First-principles data

compound & space group & system & expt. & theory & remark & result \\
\hline
orthorhombic ordered W$_{0.5}$Mo$_{0.5}$(010) surface & Amm2 & 8.9 Å slab & - & r2SCAN+SOC & - & electron work function 4.80 eV \\
Au4Ag2Li2Cd & C2/m & - & - & r2SCAN meta-GGA & - & DOS within ~0.4 eV of E$_{F}$ 0.252 states/eV per atom; excess enthalpy over a mechanical mixture of C2/m Au$_{4}$Ag$_{2}$Li$_{3}$ and C2/m Au$_{4}$Ag$_{2}$Cd$_{3}$ -11.51 meV/atom \\
cubic Hf$_{4}$BC$_{3}$ & Pm$\bar{3}$m & oxygen-for-boron substitution, 1/4 substitution & - & GGA-PBEsol & - & DOS within ~0.4 eV of E$_{F}$ 0.196 states/eV per atom \\
rhombohedral InGa$_{4}$Al$_{2}$As$_{7}$ & R3m & neutral aluminum-on-arsenic antisite (site 5 of 7), 42-site supercell & - & r2SCAN+D3(BJ) & doubtful: the moment doesn't fit the electron count, so bands are partly filled on this k-mesh & net magnetic moment of the simulation cell (spin only) 0.993 μ_B; maximum local spin moment 0.124 μ_B \\
CdHg4Se3S2 & P1 & - & - & r2SCAN meta-GGA & - & ΔH$_{f}$ -0.32 eV/atom \\
trigonal MgSc$_{2}$SnO$_{6}$(10$\bar{1}$0) surface & P$\bar{3}$m1 & 8.7 Å slab & - & r2SCAN+D3(BJ)-ATM & - & electron affinity (EA) 3.67 eV \\
Zn8SeTe7 & Cm & - & - & WC & - & computed max. energy gap near E$_{F}$ 0.901 eV; computed HOMO-LUMO energy gap ΔE$_{HL}$ 0.901 eV \\
monoclinic InGa$_{3}$AlSb$_{5}$(010) surface & Cm & 8.8 Å slab & - & GAM & - & computed E$_{g}$^dir 0.834 eV \\
monoclinic FeF$_{2}$(110) surface & C2/m & 3.7 Å slab & - & HISS & not the ground state; doubtful: this k-mesh is coarse for a metal & ionization potential (IP) 6.12 eV \\
tetragonal BaAl$_{2}$Ge$_{2}$ & I4/mmm & - & - & SOGGA & - & DOS within ~0.4 eV of E$_{F}$ 0.251 states/eV per atom \\
CsLuTe2 & R-3m & - & - & HSE06 hybrid DFT & - & a 4.478 Å; c-axis length 26.61 Å; mass per unit volume 6.072 g/cm^3; average nearest-neighbor distance 3.252 Å; minimum interatomic distance 3.071 Å \\
orthorhombic CeSi(010) surface & Pnma & 3.8 Å slab & - & HSE06 hybrid DFT & - & maximum local spin moment 1.000 μ_B \\
BiIn2Sb3Te9 & P1 & neutral F interstitial, 30-atom cell & - & rVV10 & - & max. displacement of host atoms 1.024 Å \\
Zr2RuGa3 & P63/mmc & (10-10) surface, 13.5 Å film & - & GGA-PBEsol & - & electron work function 3.73 eV \\
monoclinic LaSe$_{2}$ & P2$_{1}$/c & - & LaSe2 (P21/c): band gap = 1.06 eV (film, optical transmission) & MS1 & - & computed E$_{gap}$ 0.58 eV \\
monoclinic IrSnSe(001) surface & P2$_{1}$/c & 8.9 Å slab & - & HSE06 hybrid DFT & doubtful: it includes the strain energy of another functional's geometry & surface formation energy 1.10 J m⁻² \\
tetragonal KBrF$_{4}$ & I4/mcm & neutral fluorine self-interstitial, relative to the pure elements, supercell of 24 atoms & - & r2SCAN meta-GGA & - & defect formation enthalpy ΔH$_{f}$ 0.27 eV \\
tetragonal SrIrBN(100) surface & P4/nmm & 16.9 Å slab & - & MACE-MPA-0 (machine-learned potential) & - & surface formation energy 1.43 J m⁻² \\
monoclinic Hf$_{2}$Nb$_{3}$C$_{2}$N$_{3}$(100) surface & C2/m & 18.4 Å slab & - & optB88-vdW & - & computed E$_{gap}$ 0.00 eV \\
trigonal CoAl$_{6}$Ge$_{2}$ & P31m & neutral vacant germanium site, 27-site supercell & - & HISS & - & DOS within ~0.4 eV of E$_{F}$ 0.243 states/eV per atom \\
zinc-blende HgSe & F-43m & Tl substituting for Hg, 1 in 16 & - & GGA-PBEsol & - & substitutional energy 0.30 eV \\
tetragonal CaRuSn(100) surface & P4/nmm & 13.5 Å slab & - & r2SCAN+rVV10 & - & computed E$_{gap}$ 0.00 eV \\
monoclinic MgBrAt & C2/m & 2D form, 1L nanosheet & - & optPBE-vdW & - & ionization potential (IP) 5.93 eV \\
PdBaSiGe2 & I4mm & - & - & HSE06 hybrid DFT & - & DOS within ~0.2 eV of E$_{F}$ 0.344 states/eV per atom \\
trigonal Ti$_{3}$WAl$_{2}$C$_{2}$(11$\bar{2}$0) surface & P3m1 & 7.5 Å slab & - & GGA-PBEsol & - & surface formation energy 2.82 J m⁻² \\
V8Rh & I4/mmm & Hf substituting for V (next to 8 V), 1 in 24 & - & HSE06 hybrid DFT & - & substitutional energy 1.05 eV \\
InAs & P42/mnm & (001) surface, 6.5 Å film & InAs (zincblende, F-43m): electron affinity = 4.9 eV (298 K) & r2SCAN meta-GGA & - & electron affinity (EA) 4.59 eV \\
RbSbTe2 & R3m & (11-20) surface, 6.7 Å film & - & r2SCAN meta-GGA & - & electron affinity (EA) 3.27 eV \\
scheelite-type YVO$_{4}$ & - & nickel-for-vanadium substitution, 25% Ni doping & - & HSE06 hybrid DFT & doubtful: the cells may be in different spin or electronic states, so their differences needn't come from the stated change & avg. dopant–NN distance (4 neighbors) 1.789 Å; change in average atomic volume 1.176 % \\
hexagonal UOs$_{3}$B$_{2}$ & P6/mmm & - & - & r2SCAN meta-GGA & - & DOS within ~0.4 eV of E$_{F}$ 0.605 states/eV per atom; spin polarisation of the electronic states near the Fermi level 26.06 %; maximum local spin moment 1.438 μ_B \\
monoclinic Y$_{2}$ScC & C2/c & - & - & DFT-LDA & - & DOS within ~0.4 eV of E$_{F}$ 1.169 states/eV per atom \\
monoclinic BaLaAlS$_{4}$ & P2$_{1}$/m & silicon-for-aluminum substitution, 1/4 substitution & - & r2SCAN meta-GGA & - & a 6.721 Å; b 6.662 Å; c-axis length 8.486 Å; avg. dopant–NN distance (4 neighbors) 2.122 Å; change in average atomic volume -1.118 % \\